Mg₆SO₃Se₂ in P1, (100) in-plane biaxial strain of +2%
functional: r2SCAN
lattice constant a: 6.125 Å
lattice constant b: 6.342 Å
lattice constant c: 6.542 Å
density: 2.992 g/cm³
mean distance to the nearest neighbour: 2.129 Å
shortest distance from Mg to its first shell of neighbours: 1.973 Å

LuCuCd in P63/mmc
functional: HSE06
elastic Debye temperature: 179.0 K

BiSCl in P21/m
functional: MACE-MPA-0+D3(BJ) (machine-learned potential)
lowest optical phonon at the zone centre (negative if imaginary): 37.29 cm⁻¹

Al₂SbAs in P4/mmm, uniaxially strained by +1.2% along [110]
functional: r2SCAN
lattice constant a: 3.930 Å
lattice constant c: 5.474 Å
density: 4.922 g/cm³
mean distance to the nearest neighbour: 2.737 Å
shortest distance from Al to its first shell of neighbours: 2.737 Å
longest distance from Al to its first shell of neighbours: 2.801 Å

Cu₃S₂ in R32
functional: HSE06
lowest optical phonon at the zone centre (negative if imaginary): 103.9 cm⁻¹

AuSr₂As in R3m
functional: PBEsol
remark: doubtful: the gap is so narrow that the bands may be inverted
electron effective mass: 0.38 electron masses

InZrSeS in R3m
functional: r2SCAN-L
volume: 24.9 Å³ per atom

CaAgCu4 in F-43m
functional: PBEsol
lowest optical phonon at the zone centre (negative if imaginary): 96.44 cm⁻¹
electron-phonon coupling constant λ: 0.244
electrons' mean free path at 300 K: 14.01 nm

CdBaS₂O₈ in R-3
functional: r2SCAN
density: 4.510 g/cm³
mean distance to the nearest neighbour: 1.670 Å
lattice constant a: 5.005 Å
lattice constant c: 22.50 Å
mean distance from the Cd site to its 6 nearest neighbours: 2.300 Å

AlGa₃As₂Sb₂ in P3m1
functional: r2SCAN
volume: 25.8 Å³ per atom

GaAl4PAs4 in Imm2, at 3 GPa
functional: r2SCAN+D3(BJ)-ATM+SOC
computed smallest direct gap: 1.799 eV

Cd6TeS4Se in Cm
functional: B1WC
computed smallest direct gap: 1.740 eV

B₄PAs₂Sb in R3m
functional: GFN1-xTB (tight binding)
transverse speed of sound in a polycrystal: 4.654 km/s
elastic Debye temperature: 640.2 K

InIr₂Ti in P4/mmm
functional: PET-OMat-S (machine-learned potential)
lowest optical phonon at the zone centre (negative if imaginary): 23.15 cm⁻¹

TlSbF₄ in C2
functional: r2SCAN
remark: without LO-TO splitting
highest zone-center phonon: 514 cm⁻¹

Cu₂Pt₃ in R-3m, under 4 GPa
functional: r2SCAN
lowest optical phonon at the zone centre (negative if imaginary): 47.08 cm⁻¹

Cu₃V in Pm-3m, cell parameters taken from VIr₃
functional: HISS
computed band gap: 0.00 eV

HfPbO₃ in R3m, (0001) in-plane biaxial strain of -0.75%
functional: WC
computed smallest direct gap: 2.966 eV
expt.: unstrained HfPbO3 (perovskite, Pbam): band gap = 3.4 eV (optical measurement)

Cu₂Rh in Fd-3m
functional: HSE12s
computed band gap: 0.00 eV

SnLi₂Rb₂O₄ in C2/m
functional: HSE06
remark: doubtful: it includes the strain energy of another functional's geometry
formation energy: -1.66 eV per atom

ZnNiLa₂ in Amm2, under 4.5 GPa
functional: r2SCAN
density of states within about 0.2 eV of the Fermi level: 0.948 states/eV per atom
mean Fermi velocity: 2.629 10⁵ m/s

AgBaGe₃ in Fmm2
functional: optB88-vdW
volume: 24.7 Å³ per atom

monoclinic CoAs₂, uniaxially strained by -0.5% along [010]
functional: LDA
remark: doubtful: the k-points may have missed a band edge, or a crossing of bands
computed band gap: 0.19 eV
expt.: unstrained CoAs2 (P21/c): band gap = 0.35 eV (thermal gap, approximate)

Al₂PdSe₄ in I-42m
functional: PBEsol
formation energy: -0.53 eV per atom